Computed values

| Compound | Space group | measured | Theory | Remark | V/N [Å3/atom] |
|---|---|---|---|---|---|
| VW2Ge6 | C2/m | - | DFT-r2SCAN | - | 14.9 |
| Zr2Ti3MoN6 | Cm | - | PET-OMat-S (machine-learned potential) | - | 10.6 |
| TaNb2C3 | Immm | - | DFT-PBEsol | - | 11.0 |
| monoclinic silver carbonate | - | volume 12.57 Å³/atom (diffraction) | PET-OMat-S+D3(BJ) (machine-learned potential) | - | 12.5 |
| SnGe2W3O15 | Cm | - | SevenNet-l3i5 (machine-learned potential) | - | 12.3 |
| In2AlGaSb4 | Pm | - | PET-OMAD-S (machine-learned potential) | - | 31.6 |
| Cd4S2TeSe | Pm | - | Stillinger-Weber (force field) | - | 27.6 |
| CuPt-ordered In2AsSb | - | - | PET-MAD-S 1.6 (machine-learned potential) | - | 31.6 |
| lithium niobate-type zinc metagermanate | - | - | PET-OMat-S+D3(BJ) (machine-learned potential) | - | 9.8 |
| BaSnS2 | P21/c | volume 28.57 Å³/atom (diffraction) | DFT (LDA) | - | 27.1 |
| rock-salt BaS | Fm-3m | volume 32.58 Å³/atom (diffraction) | DFT-PBE | - | 33.2 |
| CrO3 | Ama2 | volume 14.71 Å³/atom (diffraction) | LDA+U | - | 12.8 |
| TaZrS4 | P2/m | - | PBE+D3(BJ) | - | 19.9 |
| HfTiSi4 | Amm2 | - | SevenNet-l3i5 (machine-learned potential) | - | 15.3 |
| MgCdZnTe3 | P6_3mc | - | PET-OMAD-S (machine-learned potential) | - | 31.8 |
| selenium disulfide | C2 | - | r²SCAN+D3(BJ) | doubtful: it relaxed to a cell whose proportions differ from the given one's by over 8% | 25.6 |
| Pt2NiAgAl4 | Amm2 | - | DFT-r2SCAN | - | 14.1 |
| TaMoC2 | P-6m2 | - | DFT-PBEsol | - | 10.7 |
| FeSbAs | Pmn2_1 | - | DFT-PBEsol | - | 17.0 |
| fluorite-type magnesium fluoride | - | MgF2 (P42/mnm): volume 10.88 Å³/atom (diffraction) | DFT-PBEsol | - | 9.9 |
| Sr2SeS | P4/mmm | - | r²SCAN+D3(BJ) | - | 28.8 |
| Zn4TeS3 | P-43m | - | DFT-PBE | - | 22.1 |
| L12 Zr3Al | - | volume 21.18 Å³/atom (diffraction) | DFT-PBEsol | - | 20.3 |
| In2GaN3 | Cm | - | PET-OMat-S (machine-learned potential) | - | 14.5 |